{"compound": "V5Mo3", "space_group": "P4/mmm", "system": "(110) surface, 6.4 Å film", "method": "DFT (PBEsol)", "remark": "doubtful", "DOS near EF (about ±0.2 eV) [states/eV per atom]": 1.122}
{"compound": "Cd2HgTe3", "space_group": "No. 115", "method": "M06-HF", "calculated maximum gap around the Fermi energy [eV]": 5.546, "calculated HOMO-LUMO energy gap ΔEHL [eV]": 5.546}
{"compound": "CaSnN2", "space_group": "No. 122", "system": "neutral Sn self-interstitial (Sn(i)), 32-atom supercell, referenced to the pure elements", "method": "DFT (r2SCAN)", "energy of formation [eV]": 5.62}
{"compound": "SrYSe2F", "space_group": "No. 129", "system": "(100) face, 8.1 Å thick layer", "method": "DFT (r2SCAN)", "electron affinity (EA) [eV]": 3.52}
{"compound": "ordered In0.6Al0.4P", "space_group": "No. 12", "system": "Cd replacing Al (Cd(Al)), on 1 of 6 sublattice sites", "method": "r2SCAN+rVV10", "DOS near EF (about ±0.4 eV) [states/eV per atom]": 0.414}
{"compound": "tin(II) oxide", "space_group": "No. 19", "system": "(010) face, 8.2 Å thick layer", "method": "DFT (r2SCAN)", "ionization energy [eV]": 5.42, "measured": "SnO (P4/nmm): ionisation energy = 4.65 eV (film, p-type, measured in air, photoelectron spectroscopy in air)"}
{"compound": "TaMo2", "space_group": "P4/mmm", "system": "(110) surface, 4.5 Å film", "method": "HISS", "E_vac − EF [eV]": 4.60}
{"compound": "t-zirconium(IV) oxide", "method": "hybrid DFT (HSE06)", "V/N [Å³ per atom]": 11.2, "measured": "volume = 11.13 Å³/atom (diffraction)"}
{"compound": "AlB3P3As", "space_group": "No. 6", "system": "neutral missing B atom (V(B)) (next to 4 P), 32-atom supercell, referenced to the pure elements", "method": "N12", "remark": "doubtful: it includes the strain energy of another functional's geometry", "energy of formation [eV]": 2.56}
{"compound": "YAuCuSi2", "system": "(100) slab, thickness ≈ 10 Å, Cd substituted for the outermost Au", "method": "HISS", "DOS near EF (about ±0.2 eV) [states/eV per atom]": 0.365}
{"compound": "RuSn4", "space_group": "No. 68", "method": "optB86b-vdW", "remark": "doubtful: it includes the strain energy of another functional's geometry", "formation energy per atom [eV atom⁻¹]": -0.09}
{"compound": "Ta3Nb2TiC6", "space_group": "No. 2", "system": "Si replacing C (Si(C)) (next to 2 Nb, 3 Ta and 1 Ti), on 1 of 12 sublattice sites", "method": "r2SCAN+SOC", "remark": "doubtful: it includes the strain energy of another functional's geometry", "substitution energy E_sub [eV]": 3.68}
{"compound": "iridium monoboride", "space_group": "No. 63", "method": "DFT (r2SCAN)", "unit-cell edge length a [angstrom]": 3.990, "length of lattice vector b [angstrom]": 5.851, "unit cell dimension c [angstrom]": 3.935, "volumetric mass density [g cm⁻³]": 14.68, "average distance from each atom to its closest neighbor [angstrom]": 2.102, "minimum nearest-neighbour distance [angstrom]": 2.102}
{"compound": "TiNbCo8Cu2", "space_group": "Cm", "system": "Pd substituting for Cu (next to 12 Co, 3 Cu and 1 Nb), 1 in 6", "method": "DFT (r2SCAN)", "remark": "doubtful", "unit-cell edge length a [angstrom]": 8.143, "length of lattice vector b [angstrom]": 4.695, "unit cell dimension c [angstrom]": 8.159, "average of the 16 shortest interatomic distances from the doping site [angstrom]": 2.775, "relative variation of the volume per atom [%]": 0.574}
{"compound": "LaRhGa", "space_group": "No. 129", "system": "neutral H at an interstitial site (H(i)), 24-atom supercell, referenced to the pure elements", "method": "r2SCAN+D3(BJ)-ATM", "energy of formation [eV]": -0.78}
{"compound": "Hf2ZrIrAu2Al3", "space_group": "No. 38", "system": "(010) face, 11.6 Å thick layer", "method": "MACE-MPA-0 (machine-learned potential)", "surface formation energy [J/m2]": 1.73}
{"compound": "B2 PdCu", "space_group": "Pm-3m", "system": "Ti substituting for Pd, 1 in 16", "method": "DFT (r2SCAN)", "substitution energy E_sub [eV]": -1.05}
{"compound": "NbPtS3Se", "space_group": "No. 6", "system": "neutral missing Pt atom (V(Pt)), 24-atom supercell, referenced to the pure elements", "method": "PET-OMAD-S (machine-learned potential)", "remark": "doubtful: it includes the strain energy of another functional's geometry", "energy of formation [eV]": 1.58}
{"compound": "Ni3SnSe4", "space_group": "Amm2", "method": "HSE12", "DOS near EF (about ±0.4 eV) [states/eV per atom]": 0.559}
{"compound": "AuSn2Sb", "space_group": "No. 160", "method": "r2SCAN+rVV10", "remark": "doubtful: it includes the strain energy of another functional's geometry", "formation energy per atom [eV atom⁻¹]": 0.00}
{"compound": "CuPt-ordered In0.5Ga0.5Sb", "system": "neutral Li at an interstitial site (Li(i)), 28-atom supercell, referenced to the pure elements", "method": "DFT (r2SCAN)", "energy of formation [eV]": -0.12}
{"compound": "InAlPSb", "space_group": "P3m1", "system": "(11-20) surface, 8.5 Å film", "method": "DFT (PBEsol)", "electron affinity (EA) [eV]": 3.85}
{"compound": "V4W5", "space_group": "C2/m", "method": "CHGNet 0.3.0 (machine-learned potential)", "V/N [Å³ per atom]": 15.0}
{"compound": "YCu2Si2", "space_group": "I4/mmm", "method": "r2SCAN+SOC", "formation energy per atom [eV atom⁻¹]": -0.64}
{"compound": "Hf5TaC6", "space_group": "No. 12", "system": "(010) face, 9.7 Å thick layer", "method": "DFT (PBEsol)", "surface formation energy [J/m2]": 3.80}
{"compound": "TiIrSi", "space_group": "P31m", "method": "r2SCAN+SOC", "remark": "doubtful: the average over energy may be far from the value at the Fermi level itself, and can even change the other way", "DOS near EF (about ±0.4 eV) [states/eV per atom]": 0.580}
{"compound": "HfNbCSn", "system": "(10-10) slab, thickness ≈ 8 Å, Al substituted for the outermost Sn", "method": "DFT (PBEsol)", "DOS near EF (about ±0.2 eV) [states/eV per atom]": 0.775}
{"compound": "4Hb-tantalum disulphide", "system": "Gd replacing Ta (Gd(Ta)) (site 2 of 2), dopant: Gd, 6.25%", "method": "rVV10", "remark": "doubtful: the cells may be in different spin or electronic states, so their differences needn't come from the stated change", "spin polarization around the Fermi energy [%]": 3.04, "M_tot per cell [μ_B]": 6.597}
{"compound": "Hg2Mo2O7", "space_group": "No. 13", "system": "W replacing Mo (W(Mo)), on 1 of 8 sublattice sites", "method": "DFT (r2SCAN)", "unit-cell edge length a [angstrom]": 6.040, "length of lattice vector b [angstrom]": 3.962, "unit cell dimension c [angstrom]": 14.45, "average of the 4 shortest interatomic distances from the doping site [angstrom]": 1.833, "relative variation of the volume per atom [%]": -0.208}
{"compound": "TaTi7Si7Ge", "space_group": "No. 6", "system": "neutral missing Si atom (V(Si)) (site 3 of 7), 32-atom supercell, referenced to the pure elements", "method": "PET-OMat-S (machine-learned potential)", "energy of formation [eV]": 1.74}
{"compound": "Cu2RhTi2Al", "space_group": "I4/mmm", "method": "DFT (r2SCAN)", "formation energy per atom [eV atom⁻¹]": -0.46}
{"compound": "Sc2Cu2Bi", "space_group": "No. 127", "system": "(101) face, 8.4 Å thick layer", "method": "DFT (r2SCAN)", "DOS near EF (about ±0.2 eV) [states/eV per atom]": 0.591}